Simulation summary

Q: What does DFT-PBEsol give for LiNbO3 [P4mm, No. 99]?
A: The theoretical band gap is 1.80 eV.
As measured, LiNbO3 (R3c) has an optical gap of 3.83 eV (optical absorption).

Task: estimate the HSE03 result for a sheet of BiSbSTe2 [R3m, No. 160] (2-layer slab).
Answer: theoretical band gap 0.69 eV